Calculated properties

We ran r2SCAN-L on 4H-Ag (P63/mmc) and found that its density of states within about 0.2 eV of the Fermi level is 0.280 states/eV per atom and its mean Fermi velocity is 13.68 10⁵ m/s.
When V3MoSi2 (Cmmm) is calculated with DFT-r2SCAN, the lowest optical phonon at the zone centre (negative if imaginary) is 154.0 cm⁻¹.
When Li4RaSb2 (R-3m, #166) (+0.5% biaxial strain in the (0001) plane) is calculated with HSEsol, the calculated band gap is 1.0 eV.
When Ni2Ga2Sn (P-3m1) is calculated with DFT-HSE06, the density of states within about 0.2 eV of the Fermi level is 0.188 states/eV per atom.
We ran DFT (LDA) on PtRh (R-3m, #166) and found that its lowest optical phonon at the zone centre (negative if imaginary) is 127.7 cm⁻¹.
We ran DFT-HSE06 on V4CN3 (P2/m) and found that its density of states within about 0.2 eV of the Fermi level is 0.359 states/eV per atom.
When Bi2Br4ICl (Cm) is calculated with rVV10, the calculated band gap is 2.4 eV.
When YbRu2Si2 (I4/mmm, #139) is calculated with DFT-PBEsol, the lowest optical phonon at the zone centre (negative if imaginary) is 96.11 cm⁻¹.
We ran BEEF-vdW on PbSbO2Br (Cmcm, #63) and found that its energy of formation is -1.4 eV/atom.
When TiIrCoIn (F-43m, #216) is calculated with OFR2, the net moment is 0.3 μB/atom.
We ran DFT-HSE06 on Zn3InSnSe2 (R-3m, #166) and found that its volume is 21 Å³/atom.
When AgCuAl4 (P4/mcc, #124) is calculated with PET-MAD-S 1.6 (machine-learned potential), the volume is 16 Å³/atom.
We ran EAM (force field) on gold (Au) (-3% uniaxial strain along [001]) and found that its volume is 17 Å³/atom. As measured, unstrained Au (Fm-3m) has a volume of 16.88 Å³/atom (293 K, diffraction).
When HfTiC (Pmn21, #31) is calculated with PBEsol+DMFT, the calculated band gap is 0.0 eV.
We ran MS-B86bl on HfVS2Se2 (C2/m) and found that its calculated band gap is 0.0 eV.
When RbCu2VS4 (Ama2) (+2.25% shear strain between [100] and [010]) is calculated with DFT-HSE06, the lowest optical phonon at the zone centre (negative if imaginary) is 38.76 cm⁻¹.